Calculated properties

crystal, symmetry, functional, volume [Å³/atom], experiment
rhombohedral YbFe2O4, "R-3m, no. 166", SOGGA11, 12.3, volume = 12.33 Å³/atom (diffraction)